| Compound | Space group | Case | Method | Remark | Result | measured |
|---|---|---|---|---|---|---|
| MgSnP (100) surface | P4/nmm | 17.5 Å thick layer | r²SCAN | - | mean nearest-neighbor separation 2.514 angstrom; film thickness (nucleus to nucleus) 15.66 angstrom; closest atom–atom distance 2.445 angstrom | - |
| CmCl3 (10-10) surface | P63/m | 6.4 Å thick layer | HSE | - | valence band maximum below the vacuum level 8.54 eV | - |
| CaBiBS4 | C2/m | two-dimensional (2D) nanosheet, 1L | HSE06+D3 | - | EA 3.45 eV | - |
| FePt4PdP | P4/mmm | point defect O_{i}×, periodic cell with 28 atoms | r²SCAN | not the ground state | largest displacement magnitude among host-lattice atoms 0.488 angstrom | - |
| Ti4SnTe8 | R-3m | point defect C_{i}×, 26-atom supercell, referenced to the pure elements | LDA | doubtful: it includes the strain energy of another functional's geometry | energy of formation 1.39 eV | - |
| Cu2Bi2O2SSe | P4mm | - | rVV10 | - | calculated bandgap energy 0.38 eV | BiCuOS0.5Se0.5 (alloy, P4/nmm): band gap 0.89 eV (infrared diffuse reflectance) |
| ZnCN2 | C2 | Ge substituting for N, 1 in 16 | r²SCAN+rVV10 | - | net μ_spin per cell 1 μB; highest spin magnetic moment among all atomic sites 0.112 μB | - |
| Ga2AsSb | P21 | (100) surface, 11.4 Å film | HISS+SOC | doubtful: it includes the strain energy of another functional's geometry | surface energy γ 0.10 J m-2 | - |
| Sc5GeS4 (001) surface | I4/m | 10.4 Å thick layer | GGA-PBEsol | - | WF 3.25 eV | - |
| Cr9Ru4 | R-3m | point defect Co_{Ru} (16-fold site), substituted fraction x = 1/16 | r²SCAN+rVV10 | - | N(E) within ~0.4 eV of EF 0.987 states/eV per atom | - |
| La2Au3Zn6 | P31m | point defect La_{Zn}× (8-fold site), 33-atom supercell, referenced to the pure elements | r²SCAN | doubtful | energy of formation 0.90 eV | - |
| MnCoPt2Pd2Ni10 | I4/mmm | - | OFR2 | doubtful: it includes the strain energy of another functional's geometry | ΔHf -0.02 eV per atom | - |